Computed values

Formula  Symmetry  Theory  Mean atomic volume [Å3/atom]  measured
Cu3 Mg1  R3̄m, no. 166  PET-OMAD-S (machine-learned potential)  13.2  -
Mo2 Ta2 W1  C2/m, no. 12  PET-OMAD-S (machine-learned potential)  16.2  -
Ag2 As2 Ba1  I4/mmm, no. 139  DFT (PBEsol)  22.7  volume = 23.02 Å³/atom (295 K, diffraction)
C1 Ge4 Si3  P3m1, no. 156  PET-OMAD-S (machine-learned potential)  18.8  -
alpha-quartz silicon(IV) oxide  P3₂21, no. 154  DFT (PBEsol)  12.8  volume = 12.56 Å³/atom (diffraction)
ordered SnS₀.₅Se₀.₅  R3̄m, no. 166  DFT (r2SCAN)  25.9  -
silver monoiodide  F4̄3m, no. 216  DFT (PBEsol)  33.8  volume = 34.31 Å³/atom (diffraction)
double perovskite Ba2ScTaO6  Fm-3m  DFT (PBEsol)  13.9  -
NiGa2Se4  I-42m  PET-OMat-S (machine-learned potential)  24.2  -
aluminium oxide  R3̄, no. 148  rigid-ion Morse (force field)  8.6  Al2O3 (R-3c): volume = 8.50 Å³/atom (diffraction)
Al1 Cu1 Ni1 Rh1  Pmm2, no. 25  PET-OMat-S (machine-learned potential)  12.6  -
hexagonal trirubidium arsenide  -  DFT (PBE)  44.9  -